Crystal	Symmetry	System	experimental value	Functional	Remark	Result
trigonal MgBeZn2S4	P3m1	-	-	DFT (LDA)	-	energy of formation -1.07 eV/atom
monoclinic MoWSe6	C2/m	-	-	DFT-HSE06	-	volume 21.5 Å³/atom
orthorhombic ScAgZnSn	Pmmm	-	-	DFT-HSE06	-	lowest optical phonon at the zone centre (negative if imaginary) 74.41 cm⁻¹
Mn5S2Te3	R3m	on the lattice of Zn5S2Te3	-	DFT-r2SCAN	-	computed band gap 0.00 eV
rhombohedral W2GaC	R3m	in the unit cell of V2GaC	-	OFR2	-	density of states within about 0.2 eV of the Fermi level 0.480 states/eV per atom; mean Fermi velocity 4.373 10⁵ m/s
monoclinic In2Al3N4Sb	Cm	-	-	DFT-HSE06	-	computed band gap 0.00 eV
Ag2NaAsSe4	I-4	-	-	DFT-HSE06	-	volume 27.8 Å³/atom
Ga4PN3	Pm-3m	-	-	DFT-PBEsol	doubtful: the cell and its end members may not have kept one structure	energy of mixing from GaN and GaP in the Fm-3m structure 374.8 meV/atom
monoclinic TiSn2Se6	C2/m	ε_biax = -3% in the (001) plane, all other strains zero	-	r²SCAN+rVV10	-	density of states within about 0.2 eV of the Fermi level 0.163 states/eV per atom
orthorhombic MgCdSe2	Pmc21	-	-	DFT-r2SCAN	-	energy relative to the P-4m2 structure -2.35 meV/atom
tetragonal Cu2ZnPbSe4	I-4	-	-	DFT-r2SCAN	-	energy of formation -0.41 eV/atom
orthorhombic B4P2AsSb	Pmm2	-	-	DFT-r2SCAN	-	mean electron mass 0.30 m_e
rhombohedral BAs	R-3m	in the unit cell of BP	unstrained BAs (zinc blende, F-43m): smallest direct gap 4.12 eV (300 K, spectroscopic ellipsometry)	DFT-HSE06	-	computed smallest direct gap 3.272 eV
trigonal Zr2SnS2Se4	P3m1	-	-	HSE06+D3(BJ)	-	computed band gap 0.79 eV
tetragonal HfMoSn	I4/mmm	-	-	DFT-PBEsol	doubtful: the cell is unstable against strain in DFT	elastic constant C11 95.72 GPa; elastic constant C12 141.0 GPa; elastic constant C13 112.7 GPa; elastic constant C33 268.7 GPa; elastic constant C44 23.27 GPa
monoclinic K2Ga2S2TeSe	Pm	-	-	PBEsol0	-	computed band gap 2.54 eV
BeRuTi2	P4/mmm	-	-	DFT (LDA)	-	density of states within about 0.4 eV of the Fermi level 0.504 states/eV per atom
Ga2AlP3	P3m1	+2% biaxial strain in the (0001) plane, other dimensions held	-	PBEsol+D3(BJ)	-	energy relative to the unstrained cell 10.68 meV/atom; mean in-plane stress, positive in tension 4.157 GPa
rhombohedral Hf2CrN	R-3m	-	-	DFT-r2SCAN	doubtful: two programs disagree under PBEsol	energy of formation -0.73 eV/atom
tetragonal MoFe2ScN	P4/mmm	in the unit cell of MoFe2GaN	-	r²SCAN+SOC	-	computed band gap 0.00 eV
rhombohedral HgZn3STe3	R3m	-	-	Stillinger-Weber (force field)	-	lowest optical phonon at the zone centre (negative if imaginary) 35.83 cm⁻¹
hexagonal MoP	P-6m2	-	volume 14.35 Å³/atom (diffraction)	MS2	-	volume 14.4 Å³/atom
Ca2Sn3O8	C2/m	-2% uniaxial strain along [010]	-	TASK	-	computed smallest direct gap 4.856 eV
cubic Ba2AlTaO6	Fm-3m	P = 5 GPa	-	GW (G0W0@PBEsol)	-	computed band gap 5.35 eV
CaBr3	P-1	on the lattice of SrBr3	-	DFT-PBEsol	-	lowest optical phonon at the zone centre (negative if imaginary) 36.64 cm⁻¹; mean electronic relative permittivity 4.404; long-wavelength refractive index (mean over directions) 2.099
K2HgF5	P4/mmm	-	-	PET-MAD-S 1.6 (machine-learned potential)	-	lowest optical phonon at the zone centre (negative if imaginary) -71.91 cm⁻¹
hexagonal WNiP	P-62m	-	-	DFT-PBEsol	-	volume 12.1 Å³/atom
monoclinic Sn3Se4Te2	C2/m	-	-	DFT (LDA)	doubtful: it includes the strain energy of another functional's geometry	energy of formation -0.19 eV/atom
Ga2AlIn2As5	R3m	-	-	PET-OMat-S (machine-learned potential)	-	lowest optical phonon at the zone centre (negative if imaginary) 36.11 cm⁻¹
monoclinic HgZn3S2Se2	Pm	-	-	DFT-r2SCAN	-	mean electron mass 0.13 m_e
trigonal AlBNP	P3m1	biaxial ε_∥ = +1.5%, (0001) plane	-	PET-OMAD-S (machine-learned potential)	-	energy relative to the unstrained cell 6.166 meV/atom; mean in-plane stress, positive in tension 5.591 GPa
monoclinic ZnWO4	-	+2.4% strain along [001], no Poisson relaxation	-	GW (G0W0@HSE06)	-	computed smallest direct gap 4.899 eV